Calculated properties

Formula	Space group	measured	Functional	V/N [Å^3/atom]
orthorhombic IrAg2Zn8	Immm	-	DFT-r2SCAN	14.9
cubic Ca3AuN	Pm-3m	volume = 22.42 Å³/atom (diffraction)	DFT-r2SCAN	22.2